First-principles data

Compound, Symmetry, System, Method, Remark, Result, measured
ordered MoS₁.₅Se₀.₅, P3m1, "neutral sulfur antisite on the molybdenum site (S_Mo) (next to 6 S), supercell size: 24 atoms", PBEsol, "doubtful: the moment doesn't fit the electron count, so bands are partly filled on this k-mesh", calculated gap between filled and empty levels 0.000 eV, -
MnCoB2, Pmc21, -, PBE, -, net magnetic moment 0.5 μB per atom, "Co0.5Mn0.5B (alloy, Pnma): saturation moment per atom = 0.4245 μB (VSM)"
(110) Al surface, Fm3̄m, d_slab = 5.6 Å, PBE, -, work function 4.1 eV, "work function = 4.28 eV (fcc, (110) face)"
ordered In₀.₇₅Al₀.₂₅Se, P3m1, -, PBE+D3(BJ), -, volume 28 Å³ per atom, -
rock-salt MgSe, Fm-3m, "(110) surface, 5.8 Å film", PBE, -, ionization potential 4.6 eV, -
NbC, -, "(001) film, ≈11 Å thick, Nb → Hf substitution at the outermost Nb sites", PBEsol, -, density of states within about 0.2 eV of the Fermi level 0.317 states/eV per atom, -
(112̄0) Ga₂La surface, P6/mmm, d_slab = 10.7 Å, PBE, -, work function 3.6 eV, -
antiperovskite Ca₃GeN, -, -, PBEsol, -, density of states within about 0.4 eV of the Fermi level 0.678 states/eV per atom; shear modulus (Hill average) 40.82 GPa; Young's modulus (Hill average) 99.94 GPa; elastic constant C11 108.7 GPa; elastic constant C12 36.22 GPa; elastic constant C44 44.19 GPa, -
(110) CaB₆ surface, Pm3̄m, d_slab = 8.8 Å, PBE, -, surface energy 2.9 J/m², -
InSc₂Y₂N₅, R3m, -, PET-MAD-S 1.6 (machine-learned potential), -, elastic constant C44 103.2 GPa; Poisson's ratio (Hill average) 0.221, -
ordered Sn₀.₁₂₅Si₀.₃₇₅Ge₀.₅, Cm, -, r2SCAN, -, volume 23 Å³ per atom, -
layered Li2MnO3, C2/m, "N substituting for O (site 2 of 2), 1 in 18", r2SCAN+rVV10, doubtful: it includes the strain energy of another functional's geometry, substitution energy 4.7 eV, -